DFT results

When KScHf$_2$O$_6$ [I$\bar{4}$2m] is calculated with PBEsol, the crystal density is 7.104 g/cc, the avg. NN distance r$_{NN}$ is 2.148 angstrom, the cell parameter a is 5.521 angstrom, the lattice parameter c is 8.236 angstrom and the mean bond length between the Hf site and its 6 nearest neighbours is 2.077 angstrom.
We ran PBEsol on wurtzite ZnO [P63mc] (+2.4% uniaxial strain along [0001]) (remark: without LO-TO splitting) and found that its top zone-centre optical mode is 529 cm⁻¹. Experiment gives ZnO (P63mc) a highest zone-centre phonon of 552 cm⁻¹ (the silent B1 mode, at 10 K, by inelastic neutron scattering, on a single crystal).
We ran PBEsol on FeAlF5 [Immm] and found that its mean atomic volume is 11.7 Å³/atom. Experiment gives FeAlF5 (Immm) a volume of 11.71 Å³/atom (diffraction).
We ran PBEsol on Y$_2$TaNbO$_8$ [P$\bar{4}$m2] and found that its mean atomic volume is 14.6 Å³/atom.
We ran vdW-DF-C09 on Pd$_3$Co$_2$NiSi$_3$ [Pm] and found that its net magnetization is 0.07 μ_B/atom.
When AlB$_3$N$_4$ [Imm2] is calculated with GFN1-xTB (tight binding) (remark: doubtful: it relaxed to a cell whose proportions differ from the given one's by over 8%), the computed band gap E$_g$ is 0.64 eV.
When ordered Mg$_{0.75}$Zn$_{0.25}$Se [P3m1] is calculated with LDA (remark: without LO-TO splitting), the top zone-centre optical mode is 332 cm⁻¹.
We ran MACE-MPA-0 (machine-learned potential) on Gd2SSe2 [P-6m2] and found that its incompressibility is 61 GPa.
When face-centered cubic Pd is calculated with SevenNet-l3i5 (machine-learned potential), the Hill shear modulus is 53.12 GPa, the isotropic Young's modulus in the Voigt–Reuss–Hill (VRH) scheme is 144.0 GPa, the elastic stiffness coefficient c$_{11}$ is 203.9 GPa, the elastic stiffness coefficient c$_{12}$ is 147.3 GPa and the elastic stiffness coefficient c$_{44}$ is 80.79 GPa. Experimentally, it has a shear modulus of 44 GPa (ultrasonic pulse-echo overlap), a Young's modulus of 117 GPa (cold worked), a C11 of 234.1 GPa (fcc, 0 K), a C12 of 176.1 GPa (fcc) and a C44 of 71.73 GPa (cubic, single crystal, 300 K).
When HfPtS$_4$ [P$\bar{4}$m2] is calculated with PBE, the density of electronic states g(E) within roughly 0.2 eV on either side of the Fermi level is 0.505 states/eV per atom.
When PbSn$_2$ [P2] is calculated with PBE+D3, the mean atomic volume is 30.2 Å³/atom.
We ran WC on WCo$_2$Si [Fm$\bar{3}$m] and found that its computed band gap E$_g$ is 0.00 eV.